Computed values

DFT-LDA gives RhPt intermetallic (space group R-3m) (remark: doubtful) a c-axis length of 13.21 Å.
rev-vdW-DF2 gives B2NSb (space group P-6m2) (remark: doubtful) a c-axis length of 6.290 Å.
GGA-PBEsol predicts that FeCo2Ni (space group P4/mmm) (+1% biaxial strain in the (100) plane) has a c-axis length of 3.538 Å, a calculated density of 9.068 g/cm³, a ⟨dNN⟩ of 2.453 Å, a minimum first-shell distance around Co of 2.453 Å, a distance from cobalt to the furthest atom in its first coordination sphere of 2.491 Å and a lattice strain Δd/d0 of the (100) planes of -1.266 %.
GGA-PBEsol gives the hafnium tungsten nitride HfWN2 (space group P-3m1) (ε_biax = +0.5% in the (10-10) plane) a c-axis length of 5.864 Å, a calculated density of 15.07 g/cm³, a ⟨dNN⟩ of 2.212 Å, a minimum first-shell distance around W of 2.195 Å, a distance from tungsten to the furthest atom in its first coordination sphere of 2.195 Å and a lattice strain Δd/d0 of the (10-10) planes of -0.397 %.
GGA-PBE predicts that Sc5Al2N7 (space group R-3m) (+4.5% uniaxial strain along [11-20]) has a c-axis length of 52.84 Å, a calculated density of 4.092 g/cm³, a ⟨dNN⟩ of 2.135 Å, a minimum first-shell distance around Al of 2.046 Å, a distance from aluminum to the furthest atom in its first coordination sphere of 2.208 Å and an average transverse strain of -0.829 %.
r²SCAN gives the magnesium mercury zinc oxide Mg2HgZnO4 (space group P4/mmm) (ε_biax = +1% in the (100) plane) a c-axis length of 4.510 Å, a calculated density of 6.963 g/cm³, a ⟨dNN⟩ of 2.211 Å, a minimum first-shell distance around Mg of 2.211 Å, a distance from magnesium to the furthest atom in its first coordination sphere of 2.263 Å and a lattice strain Δd/d0 of the (100) planes of -1.281 %.
rev-vdW-DF2 gives Pb4C3Ge (space group R3m) (remark: doubtful) a c-axis length of 40.38 Å.
PBE+D3(BJ) predicts that InB5N5P (space group Cm) (remark: doubtful) has a c-axis length of 10.13 Å.
GGA-PBE predicts that the zirconium niobium nitride ZrNbN2 (space group P4/mmm) (under uniaxial strain of +1.5% in the [100] direction) has a c-axis length of 4.507 Å, a calculated density of 7.653 g/cm³, a ⟨dNN⟩ of 2.253 Å, a minimum first-shell distance around Nb of 2.253 Å, a distance from niobium to the furthest atom in its first coordination sphere of 2.260 Å and an average transverse strain of -0.461 %.
DFT-LDA predicts that Hg2SeS (space group P-4m2) (-2.4% biaxial strain in the (100) plane) has a c-axis length of 5.821 Å, a calculated density of 8.214 g/cm³, a ⟨dNN⟩ of 2.543 Å, a minimum first-shell distance around Hg of 2.522 Å, a distance from mercury to the furthest atom in its first coordination sphere of 2.612 Å and a lattice strain Δd/d0 of the (100) planes of 2.644 %.
GGA-PBEsol predicts that HfZrO3Se (space group Pmm2) (remark: doubtful) has a c-axis length of 6.980 Å.
GGA-PBEsol predicts that anti-K2NiF4-type Ba4As2O (ε_biax = +0.8% in the (100) plane) has a c-axis length of 17.27 Å, a calculated density of 5.157 g/cm³, a ⟨dNN⟩ of 2.903 Å, a minimum first-shell distance around O of 2.567 Å, a distance from oxygen to the furthest atom in its first coordination sphere of 2.597 Å and a lattice strain Δd/d0 of the (100) planes of -0.350 %. When unstrained Ba4As2O (I4/mmm) is measured, c = 17.336 Å.
GGA-PBE gives ordered Sn0.2Si0.8 (space group R-3m) (ε_biax = +1.2% in the (10-10) plane) a c-axis length of 50.18 Å, a calculated density of 3.246 g/cm³, a ⟨dNN⟩ of 2.424 Å, a minimum first-shell distance around Sn of 2.543 Å, a distance from tin to the furthest atom in its first coordination sphere of 2.649 Å and a lattice strain Δd/d0 of the (10-10) planes of -0.654 %.
GGA-PBEsol gives Ru2Co3Au3 (space group P4mm) (-1% uniaxial strain along [100]) a c-axis length of 7.430 Å, a calculated density of 14.62 g/cm³, a ⟨dNN⟩ of 2.548 Å, a minimum first-shell distance around Co of 2.452 Å, a distance from cobalt to the furthest atom in its first coordination sphere of 2.793 Å and an average transverse strain of 0.424 %.
GGA-PBEsol gives β-MnO2 (ε_biax = -1% in the (100) plane) a c-axis length of 2.818 Å, a calculated density of 5.295 g/cm³, a ⟨dNN⟩ of 1.869 Å, a minimum first-shell distance around Mn of 1.869 Å, a distance from manganese to the furthest atom in its first coordination sphere of 1.885 Å and a lattice strain Δd/d0 of the (100) planes of 1.493 %. In the lab, unstrained MnO2 (pyrolusite, P42/mnm) shows a density of 5 g/cm³. In the lab, unstrained MnO2 (rutile, P42/mnm) shows c = 2.89 Å.
GGA-PBE predicts that Pb2HfTiO6 (space group P4mm) (remark: doubtful) has a c-axis length of 4.300 Å.